Simulation summary

We ran r2SCAN on InBiS$_4$ (P2/c) and found that its V/N is 25 Å³ per atom.
When MoW$_2$N$_3$ (R32) is calculated with TPSS, the V/N is 10 Å³ per atom.
When low cristobalite (SiO$_2$) ((100) in-plane biaxial strain of -1%) is calculated with PET-OMat-S (machine-learned potential), the V/N is 15 Å³ per atom. In experiments on unstrained SiO2 (P41212), the volume is 14.36 Å³/atom (301 K, diffraction).
We ran r2SCAN+rVV10 on ordered PbGe$_{0.25}$Sn$_{0.75}$ (P2) and found that its V/N is 36 Å³ per atom.